First-principles data

According to DFT (LDA), a sheet of 2H-WTe2 (P63/mmc) (2 layers) has an E_vac − E_CBM of 3.7 eV.

According to DFT-PBE, a sheet of Bi4Sb2Se9 has an E_vac − E_CBM of 4.9 eV.

At the PBE+D3(BJ) level, a sheet of ε-InSe (P-6m2) (2 layers) shows an E_vac − E_CBM of 4.6 eV. Experiment gives InSe (layered, R3m) an electron affinity of 4.45 eV (few layers).

According to optB86b-vdW, a 2D form of beta-gallium monosulfide (3 ML) has an E_vac − E_CBM of 4.1 eV.

At the DFT (LDA) level, tetragonal ordered In0.75Ga0.25Te (100) (I-42m) (slab thickness = 4.1 Å) shows an E_vac − E_CBM of 4.7 eV.

At the LAK level, perovskite magnesium metagermanate (001) (Pnma) (slab thickness = 7.4 Å) shows an E_vac − E_CBM of 4.5 eV.

According to r2SCAN+D4, tetragonal KAgTe (100) (P4/nmm) (slab thickness = 14.2 Å) has an E_vac − E_CBM of 2.3 eV.

At the WC level, tetragonal MgTaNbO6 (001) (P-42_1m) (slab thickness = 9.2 Å) shows an E_vac − E_CBM of 5.7 eV.

According to DFT-HSE06, the point defect Va_Ga^0 in a sheet of gallium(II) telluride (36-atom simulation cell, biaxially strained in-plane by +2.4%) (remark: doubtful) has an E_vac − E_CBM of 5.5 eV.

At the HSE06@PBE level, a (11-20) film of Ga2AlAs3 (about 8 Å thick ({110} on the underlying cubic axes)) shows an E_vac − E_CBM of 3.8 eV.

At the DFT-PBE level, a 2D form of Ge2PBr shows an E_vac − E_CBM of 4.3 eV.

According to DFT (LDA), the (010) surface of GeSi2N4 (P21/m) (5.9 Å film) has an E_vac − E_CBM of 4.9 eV.

At the DFT-PBEsol level, tetragonal lithium orthoantimonate (100) (I4/mmm) (slab thickness = 6.2 Å) shows an E_vac − E_CBM of 4.2 eV.

At the DFT-r2SCAN level, a sheet of GeSe shows an E_vac − E_CBM of 3.4 eV.

At the PBE0@PBE level, the (001) facet of scheelite-type strontium molybdate(VI) (slab thickness = 12.2 Å) shows an E_vac − E_CBM of 2.6 eV.

At the DFT-PBE level, the (100) surface of CaCdF4 (Pmmn) (7.8 Å film) shows an E_vac − E_CBM of 3.3 eV.